Simulation summary

compound & symmetry & case & method & remark & computed minimum direct energy gap [eV] & expt. \\
\hline
SiSn & P-6m2 & - & HSE06@PBE & doubtful: the step to a band edge, which was taken from another method's bands, may not hold here & 0.598 & - \\
zinc blende aluminum phosphide & F-43m & under 1.5 GPa & GW (G₀W₀@PBEsol) & - & 4.291 & AlP (F-43m) at ambient pressure: smallest direct gap 3.62 eV \\
zinc-blende GaAs & F-43m & -1.5% biaxial strain in the (111) plane & r2SCANh & - & 1.592 & unstrained GaAs (F-43m): band gap 1.4 eV (300 K) \\
B1 barium selenide & - & ε = -1.5% along [110], all other strain components zero & GW (G₀W₀@PBE) & - & 3.243 & unstrained BaSe (NaCl type, Fm-3m): smallest direct gap 3.66 eV (single crystal, 2 K, direct gap at X point) \\
AsB2Sb & R3m & ε_[0001] = -1.5%, uniaxial & PBEsol & - & 1.357 & - \\
Ba2ClCuO2 & R-3m & ε_[0001] = +1.5%, uniaxial & HSE06 & - & 3.986 & - \\
2H-zinc sulphide & - & - & HSE06@PBE & - & 3.466 & band gap 3.91 eV (2H, 2 K, gap at Gamma) \\
cesium auride (CsAu) & Pm-3m & - & GW (G₀W₀@PBE) & - & 2.391 & - \\
half-Heusler ScNiBi & F-43m & - & WC & - & 1.067 & - \\
magnesium silicide (Mg2Si) & Fm-3m & ε_biax = -2.25% in the (001) plane, all other strains zero & B3LYP & - & 3.202 & unstrained Mg2Si (antifluorite, Fm-3m): smallest direct gap 2.27 eV (E0 transition at k = 0, tentative assignment, electroreflectance) \\
GaAl2N3 & P3m1 & - & r2SCAN & - & 3.534 & GaAl2N3 (alloy, P63mc): band gap 4.87 eV (film, optical transmittance and reflectance) \\
SrCd2As2 & P-3m1 & - & HSE06@PBE & - & 0.914 & - \\
AlAsB2P2 & I-4m2 & ε_[001] = +1.5%, uniaxial & GW (G₀W₀@PBE) & - & 1.504 & - \\
B2PSb & R3m & +3% biaxial strain in the (0001) plane & PBE & - & 1.107 & - \\
BrKO3 & R3m & - & PBE & - & 3.675 & - \\
lithium zinc thiophosphate (LiZnPS4) & I-4 & under 4.5 GPa & mBJ & - & 3.764 & - \\